Calculations on HfMoCN (space group P3m1) with r2SCAN meta-GGA yield a cell parameter a of 2.991 Å, a unit-cell parameter c of 5.760 Å, a calculated density of 11.18 g/cm^3 and a mean nearest-neighbour distance of 2.212 Å.
With PBEsol on HSE06 bands+SOC, we obtain for zinc-blende gallium monoarsenide (-1.2% strain applied along the [110] axis) an electron mobility (directional average, 300 K) of 8992 cm²/Vs, an electron mobility along the stress direction at room temperature of 9006 cm²/Vs, an average electron mobility perpendicular to the stress at room temperature of 8985 cm²/Vs, an orientation-averaged mobility of holes at room temperature of 641.6 cm²/Vs, a 300 K mobility of holes in the loading direction of 1215 cm²/Vs and a μp (⊥ stress, avg., 300 K) of 354.8 cm²/Vs. When unstrained GaAs (F-43m) is measured, the hole mobility is 400 cm²/(V s) (300 K, handbook's upper value for pure samples). When unstrained GaAs (zinc blende, F-43m) is measured, the electron mobility is 0.85 m²/(V s), or 8500 cm²/(V s) (298 K).
Calculations on Ni3Si (space group Pm-3m) (-2.4% uniaxial strain along [110]) with DFT (PBEsol) (remark: doubtful) yield an e-ph coupling constant of 0.110 and an electronic MFP λe (T = 300 K) of 10.77 nm.
With DFT (PBEsol), we obtain for tantalum niobium phosphide (TaNbP₂) (space group P6̄m2) an average volume per atom of 15.5 A^3/atom.
Calculations on rock-salt zirconium(III) nitride with DFT (PBEsol) yield a cell parameter a of 4.555 Å, a calculated density of 7.398 g/cm^3, a mean nearest-neighbour distance of 2.277 Å and a mean Zr–neighbor distance (6 nearest neighbors) of 2.277 Å. Measurements on it find a = 4.576 Å (cubic, powder) and a density of 7.32 g/cm³ (theoretical density).
Calculations on InAl₂As₂Sb (space group I4̄m2) with DFT (PBEsol) yield a K0 of 60 GPa.
Calculations on the Ta-Al compound TaAl (space group P4/mmm) with DFT-LDA yield a DOS near EF (about ±0.2 eV) of 0.342 states/eV per atom and a mean Fermi speed of 5.506 10⁵ m/s.
Calculations on hafnium molybdenum carbide (HfMoC) (space group P3m1) with PET-MAD-S 1.6 (machine-learned potential) (remark: without LO-TO splitting) yield a highest-frequency Γ mode without LO–TO splitting of 605 1/cm.
With DFT (PBEsol), we obtain for sphalerite zinc monoselenide a K0 of 65 GPa. Measurements on it find a bulk modulus of 59 GPa (polycrystal, 298 K).
With GW (G₀W₀@PBEsol), we obtain for GaP (gallium monophosphide) (space group F4̄3m) (using the GaAs cell parameters) a calculated minimum vertical band gap of 1.601 eV. In experiments on unstrained GaP (F-43m), the smallest direct gap is 2.88 eV (0 K).
With r2SCAN meta-GGA, we obtain for the Ti-Mo compound TiMo₂ (space group I4/mmm) (using the WMo₂ cell parameters) (remark: without LO-TO splitting) a highest-frequency Γ mode without LO–TO splitting of 273 1/cm.
With PW91, we obtain for the Ti-Rh-Al compound TiRhAl₂ (space group P4/mmm) (using the TiAgAl₂ cell parameters) a DOS near EF (about ±0.2 eV) of 0.866 states/eV per atom and a mean Fermi speed of 3.172 10⁵ m/s.